Calculated properties

In3ZnSe3S [Pm-3m] by r2SCAN → average volume per atom 23 A^3/atom
HgMgTe2 [R3m] by PBEsol → average volume per atom 34 A^3/atom
α-NaAlO2 [R-3m] by CHGNet 0.3.0 (machine-learned potential) → average volume per atom 10 A^3/atom
TiIrO4 (titanium iridium oxide) [Cmmm] by PBE → average volume per atom 11 A^3/atom
Li4BaP2 (lithium barium phosphide) [I41/amd] by PBEsol → average volume per atom 24 A^3/atom
lanthanum scandate (LaScO3) [P63/mmc] by MACE-MPA-0 (machine-learned potential) → average volume per atom 15 A^3/atom; vs lab value: LaScO3 (Pnma): volume 13.31 Å³/atom (diffraction)
ordered CdSe0.25Te0.75 [Cm] by PBE → average volume per atom 35 A^3/atom
ordered GaSe0.75S0.25 [Cm] by rev-vdW-DF2 → average volume per atom 24 A^3/atom
silver thiophosphate (Ag3PS4) [Pmn21] by r2SCAN → average volume per atom 21 A^3/atom; vs lab value: volume 21.32 Å³/atom (diffraction)
ordered Cd0.5Hg0.5Te [P-4m2] by PBE+D3 → average volume per atom 35 A^3/atom
GeSi5N8 [Pm] by r2SCAN → average volume per atom 11 A^3/atom
Al3GaN4 [P-43m] by PET-OMat-S (machine-learned potential) → average volume per atom 11 A^3/atom